Crystal; Space group; System; observed; Functional; Remark; Result
trigonal Al2As2GaP; P3m1; at p = 1 GPa; -; PET-OMAD-S (machine-learned potential); -; "direction-averaged lattice contribution to the thermal conductivity at 300 K 28.43 W/(m·K); basal-plane (⊥ c) lattice thermal conductivity at T = 300 K 32.09 W/(m·K); lattice thermal conductivity κ_L along c at 300 K 21.10 W/(m·K); isotropic average of the lattice thermal conductivity tensor at 300 K in the absence of isotopic disorder 28.68 W/(m·K)"
trigonal BeSe2Zn; P3m1; uniaxial strain ε = -1.5% along [0001]; -; DFT (r2SCAN); -; "direction-averaged lattice contribution to the thermal conductivity at 300 K 23.91 W/(m·K); basal-plane (⊥ c) lattice thermal conductivity at T = 300 K 26.14 W/(m·K); lattice thermal conductivity κ_L along c at 300 K 19.45 W/(m·K); isotropic average of the lattice thermal conductivity tensor at 300 K in the absence of isotopic disorder 26.40 W/(m·K)"
tetragonal CaMgSe2; P-4m2; -; -; DFT-PBEsol; -; "direction-averaged lattice contribution to the thermal conductivity at 300 K 4.539 W/(m·K); basal-plane (⊥ c) lattice thermal conductivity at T = 300 K 5.414 W/(m·K); lattice thermal conductivity κ_L along c at 300 K 2.789 W/(m·K); isotropic average of the lattice thermal conductivity tensor at 300 K in the absence of isotopic disorder 4.635 W/(m·K)"
rhombohedral AlN2Sc; R-3m; uniaxial strain ε = -1.6% along [11-20]; -; PET-OMAD-S (machine-learned potential); -; "direction-averaged lattice contribution to the thermal conductivity at 300 K 25.69 W/(m·K); basal-plane (⊥ c) lattice thermal conductivity at T = 300 K 26.29 W/(m·K); lattice thermal conductivity κ_L along c at 300 K 24.48 W/(m·K); isotropic average of the lattice thermal conductivity tensor at 300 K in the absence of isotopic disorder 25.69 W/(m·K)"
zinc-blende ZnS; F-43m; -; thermal conductivity 26.4 W/(m K) (zincblende, 273 K, natural mineral); PET-OMAD-S (machine-learned potential); -; "direction-averaged lattice contribution to the thermal conductivity at 300 K 43.67 W/(m·K); isotropic average of the lattice thermal conductivity tensor at 300 K in the absence of isotopic disorder 51.13 W/(m·K)"
tetragonal Al2As2InP; I-4m2; -; -; PET-MAD-S 1.6 (machine-learned potential); doubtful; "direction-averaged lattice contribution to the thermal conductivity at 300 K 22.18 W/(m·K); basal-plane (⊥ c) lattice thermal conductivity at T = 300 K 25.92 W/(m·K); isotropic average of the lattice thermal conductivity tensor at 300 K in the absence of isotopic disorder 22.21 W/(m·K)"
Mg3ZnO4; Pmm2; at 16 GPa; -; PET-OMat-S (machine-learned potential); -; "direction-averaged lattice contribution to the thermal conductivity at 300 K 38.33 W/(m·K); isotropic average of the lattice thermal conductivity tensor at 300 K in the absence of isotopic disorder 40.32 W/(m·K)"
hexagonal Mg5O6Zn; P-6m2; biaxial ε_∥ = -1%, (11-20) plane; -; DFT (r2SCAN); -; "direction-averaged lattice contribution to the thermal conductivity at 300 K 31.77 W/(m·K); basal-plane (⊥ c) lattice thermal conductivity at T = 300 K 31.57 W/(m·K); lattice thermal conductivity κ_L along c at 300 K 32.16 W/(m·K); isotropic average of the lattice thermal conductivity tensor at 300 K in the absence of isotopic disorder 33.21 W/(m·K)"
trigonal BaMg2N2; P-3m1; at p = 6 GPa; -; PET-OMat-S+D3(BJ) (machine-learned potential); -; "direction-averaged lattice contribution to the thermal conductivity at 300 K 7.985 W/(m·K); basal-plane (⊥ c) lattice thermal conductivity at T = 300 K 9.447 W/(m·K); lattice thermal conductivity κ_L along c at 300 K 5.061 W/(m·K); isotropic average of the lattice thermal conductivity tensor at 300 K in the absence of isotopic disorder 8.134 W/(m·K)"
orthorhombic O4Zn2Zr; Imma; -; -; DFT-PBEsol; doubtful: two programs disagree under PBEsol; "direction-averaged lattice contribution to the thermal conductivity at 300 K 4.533 W/(m·K); isotropic average of the lattice thermal conductivity tensor at 300 K in the absence of isotopic disorder 4.574 W/(m·K)"
Si; Ia-3; +2.4% uniaxial strain along [111]; unstrained Si (Ia-3): thermal conductivity 20 W/(m K) (polycrystal, 300 K, measured total); PET-MAD-S 1.6 (machine-learned potential); "metallic, and in good metals electrons carry most of the heat; the lattice part leaves out scattering by electrons, so may be too high"; "direction-averaged lattice contribution to the thermal conductivity at 300 K 35.59 W/(m·K); basal-plane (⊥ c) lattice thermal conductivity at T = 300 K 34.15 W/(m·K); lattice thermal conductivity κ_L along c at 300 K 38.47 W/(m·K); isotropic average of the lattice thermal conductivity tensor at 300 K in the absence of isotopic disorder 36.80 W/(m·K)"
CuPt-ordered AlAs2Ga; -; at p = 0.5 GPa; Al0.5Ga0.5As (alloy, F-43m) at ambient pressure: thermal conductivity 11 W/(m K) (alloy); PET-OMAD-S (machine-learned potential); -; "direction-averaged lattice contribution to the thermal conductivity at 300 K 31.59 W/(m·K); basal-plane (⊥ c) lattice thermal conductivity at T = 300 K 32.60 W/(m·K); lattice thermal conductivity κ_L along c at 300 K 29.58 W/(m·K); isotropic average of the lattice thermal conductivity tensor at 300 K in the absence of isotopic disorder 31.96 W/(m·K)"
AgAlO2; P63/mmc; -; -; PET-OMAD-S+D3(BJ) (machine-learned potential); -; "direction-averaged lattice contribution to the thermal conductivity at 300 K 48.51 W/(m·K); basal-plane (⊥ c) lattice thermal conductivity at T = 300 K 53.30 W/(m·K); lattice thermal conductivity κ_L along c at 300 K 38.93 W/(m·K); isotropic average of the lattice thermal conductivity tensor at 300 K in the absence of isotopic disorder 49.18 W/(m·K)"
hexagonal BeO; P6_3/m; -; "BeO (P63mc): thermal conductivity 2.1 W/(cm K) (ceramic, 98% BeO), thermal conductivity 2.5 W/(cm K) (approximate); BeO (bromellite, P63mc): thermal conductivity 370 W/(m K) (in the basal plane)"; PET-OMat-S+D3(BJ) (machine-learned potential); -; "direction-averaged lattice contribution to the thermal conductivity at 300 K 91.65 W/(m·K); basal-plane (⊥ c) lattice thermal conductivity at T = 300 K 61.05 W/(m·K); lattice thermal conductivity κ_L along c at 300 K 152.8 W/(m·K); isotropic average of the lattice thermal conductivity tensor at 300 K in the absence of isotopic disorder 91.94 W/(m·K)"
tetragonal BeTe2Zn; P-4m2; uniaxial strain ε = -0.8% along [110]; -; PET-OMat-S (machine-learned potential); -; "direction-averaged lattice contribution to the thermal conductivity at 300 K 17.51 W/(m·K); basal-plane (⊥ c) lattice thermal conductivity at T = 300 K 18.62 W/(m·K); lattice thermal conductivity κ_L along c at 300 K 15.28 W/(m·K); isotropic average of the lattice thermal conductivity tensor at 300 K in the absence of isotopic disorder 18.99 W/(m·K)"
TiSiC2; P-4m2; +2.4% uniaxial strain along [100]; -; PET-OMAD-S (machine-learned potential); -; "direction-averaged lattice contribution to the thermal conductivity at 300 K 89.09 W/(m·K); basal-plane (⊥ c) lattice thermal conductivity at T = 300 K 104.4 W/(m·K); lattice thermal conductivity κ_L along c at 300 K 58.50 W/(m·K); isotropic average of the lattice thermal conductivity tensor at 300 K in the absence of isotopic disorder 97.58 W/(m·K)"